Q: What does PBE+U give for ErGdFe4 (P-3m1)?
A: The a-axis lattice constant is 5.177 Å and the lattice constant c is 8.359 Å.

Q: What does PET-MAD-S 1.6 (machine-learned potential) give for CuIn2PS2 (I-4m2)?
A: The modulus of rigidity (Hill average) is 26.93 GPa, the Hill-averaged Young's modulus is 71.39 GPa, the c11 is 118.5 GPa, the c12 is 34.14 GPa, the c13 is 56.60 GPa and the c33 is 83.54 GPa.

Task: estimate the optB86b-vdW result for Hf7Nb2 (P-6m2) (remark: doubtful: it includes the strain energy of another functional's geometry).
Answer: E_f 0.1 eV per atom

Task: estimate the DFT-r2SCAN result for Li2BaTa2O7 (I4/mmm) (ε_[110] = +0.75%, uniaxial).
Answer: mean transverse normal strain -0.293 %

Q: What does SevenNet-0 (machine-learned potential) give for Pb2HfZrO6 (I4mm)?
A: The E_f is -2.5 eV per atom.

Task: estimate the DFT-PBE result for FeNi2 (Fd-3m).
Answer: calculated VBM–CBM gap 0.0 eV

Q: What does DFT-PBEsol give for ZnMnSSe (R3m)?
A: The atomic volume is 17 Å3/atom.

Q: What does PET-OMat-S (machine-learned potential) give for Li4YNbN4 (P2/m)?
A: The modulus of rigidity (Hill average) is 96.92 GPa and the Hill-averaged Young's modulus is 228.1 GPa.

Task: estimate the HSE06@PBE result for InGa3Al3As7 (Cm) (on the lattice of InGa3Al3P7).
Answer: calculated minimum vertical band gap 1.940 eV

Task: estimate the GFN1-xTB (tight binding) result for Al4P2AsSb (Pmm2) (ε_[010] = +1%, uniaxial).
Answer: energy difference ΔE with respect to the unstrained lattice 0.606 meV atom⁻¹ and stress along the uniaxial loading direction (positive for tension) 0.864 GPa

Task: estimate the PBE+D3(BJ) result for w-boron nitride (P6_3mc) (remark: without LO-TO splitting).
Answer: highest phonon wavenumber at q = 0 (without LO–TO splitting) 1121 cm^-1
In the lab, BN (hexagonal, AA' stacking, P63/mmc) shows a highest zone-centre phonon of 1366 cm⁻¹ (Raman spectroscopy).

Q: What does r2SCAN+SOC give for WMo (R-3m)?
A: The calculated VBM–CBM gap is 0.0 eV.